DFT results

[hybrid DFT (HSE06)] rhombohedral As3Ga4InN2(11-20) surface in R3m, 3.7-Å-thick slab: calculated band gap = 2.55 eV
[DFT (PBEsol)] triclinic Cu4NiS7Si2 in P1: lattice constant a = 5.200 Å, lattice constant b = 6.256 Å, lattice constant c = 8.061 Å
[r2SCAN+rVV10] cubic aluminium nitride in F-43m, Zr atom occupying an Al lattice site, on 1 of 27 sublattice sites: calculated widest gap near the Fermi level = 3.706 eV, calculated gap between filled and empty levels = 0.000 eV; vs lab value: undoped AlN (zincblende, F-43m): band gap = 5.4 eV (0 K)
[vdW-DF2] trigonal La2Mg6Si3 in P31m, neutral La vacancy, 66-site supercell, all Δμ = 0 relative to the elemental phases (remark: doubtful: it includes the strain energy of another functional's geometry): formation energy = 2.86 eV
[DFT (LDA)] tetragonal InIr2W(110) surface in P4/mmm, 16.1-Å-thick slab (remark: doubtful: it includes the strain energy of another functional's geometry): surface energy = 2.75 J/m²
[DFT (LDA)] hexagonal pentatitanium trisilicide, Fe atom occupying a Si lattice site, on 1 of 12 sublattice sites (remark: doubtful: it includes the strain energy of another functional's geometry): substitution energy = 2.30 eV
[r2SCAN+rVV10] Y2CoNi4Ge3 in P-4m2, As substituting for Ge (5-fold site), 1 in 9 (remark: doubtful): net spin moment of the cell = 8.05 μB
[PET-OMat-S (machine-learned potential)] tetragonal CrIr5V4 in P4/mmm (remark: without LO-TO splitting): highest zone-center phonon = 297 cm⁻¹
[EV93] monoclinic BiS6Sb2Sc in Cm: hole mass (harmonic mean over directions) = 0.476 m_e
[HISS] rhombohedral C3NbTaW2 in R3m, Si atom occupying a C lattice site (site 3 of 3), on 1 of 12 sublattice sites: density of states within about 0.4 eV of the Fermi level = 0.327 states/eV per atom
[DFT (LDA)] Nb3Mo in Fmmm: density of states within about 0.4 eV of the Fermi level = 1.088 states/eV per atom
[HSE03] IrCoCuAl, (110) film, about 8 Å thick: density of states within about 0.2 eV of the Fermi level = 0.373 states/eV per atom, spin polarisation near the Fermi level = -2.03 %, largest spin moment on one atom = 2.042 μB
[hybrid DFT (HSE06)] orthorhombic Br4FeTl in Pnna (remark: not the ground state): lattice constant a = 7.811 Å, lattice constant b = 10.77 Å, lattice constant c = 10.63 Å, density = 4.306 g/cm³, mean distance to the nearest neighbour = 2.528 Å, shortest distance between two atoms = 2.349 Å; vs lab value: a = 7.773, b = 10.275, c = 10.191 Å (diffraction, on the paper's own axes)
[hybrid DFT (HSE06)] orthorhombic AlIn3P2Sb2 in Fmm2, neutral interstitial Al, 32-site supercell, all Δμ = 0 relative to the elemental phases (remark: doubtful: it includes the strain energy of another functional's geometry): formation energy = 2.39 eV
[SevenNet-0 (machine-learned potential)] tetragonal Ir8Ru in I4/mmm: lowest optical phonon at the zone centre (negative if imaginary) = 12.91 cm⁻¹
[DFT (PBEsol)] rhombohedral AlLa2Pt(11-20) surface in R3m, 6.8-Å-thick slab: calculated band gap = 0.00 eV
[hybrid DFT (HSE06)] monoclinic CNb6P2 in C2/m, neutral Nb vacancy (3-fold site), 27-site supercell, all Δμ = 0 relative to the elemental phases (remark: doubtful: it includes the strain energy of another functional's geometry): formation energy = 3.57 eV
[SevenNet-l3i5 (machine-learned potential)] Y2NiSi2 in C2/m, (001) surface, 8.8 Å film: surface energy = 1.19 J/m²
[hybrid DFT (HSE06)] rhombohedral AlHRbSb in R3m: calculated smallest direct gap = 2.488 eV
[mTASK] rhombohedral potassium hexafluoroarsenate(V) (KAsF6) in R-3m, (11-20) surface, 15.0-Å-thick slab: ionization energy = 10.04 eV
[MACE-MPA-0 (machine-learned potential)] orthorhombic Al6NiTi3 in Amm2: elastic Debye temperature = 464.2 K
[vdW-DF3-opt1] HfZrPd4In2 in P-6m2, neutral Pd vacancy (next to 3 Hf, 3 In, 4 Pd and 1 Zr), 32-atom cell, from the pure elements (remark: doubtful: it includes the strain energy of another functional's geometry): formation energy = 1.18 eV
[hybrid DFT (HSE06)] MnNi5 in Cmmm, (010) surface, 15.7 Å film: calculated band gap = 0.00 eV
[DFT (r2SCAN)] tetragonal Co5GeSi4 in P4/m: density of states within about 0.2 eV of the Fermi level = 0.617 states/eV per atom
[DFT (PBEsol)] orthorhombic Pd2Ta in Immm, Au atom occupying a Pd lattice site, on 1 of 18 sublattice sites: substitution energy = 0.31 eV
[DFT (PBEsol)] orthorhombic TiW(110) surface in Cmme, 3.9-Å-thick slab: surface energy = 2.92 J/m²
[HISS] Al3CuRu2, (010)-oriented slab, ~12 Å slab cut parallel to the {110} planes of the cubic parent structure: density of states within about 0.2 eV of the Fermi level = 0.264 states/eV per atom
[r2SCAN+D3(BJ)-ATM] triclinic potassium germanium trichloride (KGeCl3) in P-1, neutral interstitial Ge, 30-site supercell, all Δμ = 0 relative to the elemental phases (remark: doubtful: it includes the strain energy of another functional's geometry): formation energy = 1.99 eV
[DFT (LDA)] tetragonal CoO6PtSr2(100) surface in I4/m, 5.2-Å-thick slab: magnetic moment = 0.27 μB per atom
[hybrid DFT (HSE06)] delta-Al3Pd2, Ge atom occupying a Pd lattice site, doped with 8.33% germanium: density of states within about 0.4 eV of the Fermi level = 0.164 states/eV per atom
[DFT (r2SCAN)] CsK2CdF5 in Immm, (100) surface, 8.7 Å film: surface energy = 0.33 J/m²
[DFT (LDA)] hexagonal C2SSc4Se(11-20) surface in P-6m2, 3.4-Å-thick slab (remark: doubtful: it includes the strain energy of another functional's geometry): surface energy = 1.38 J/m²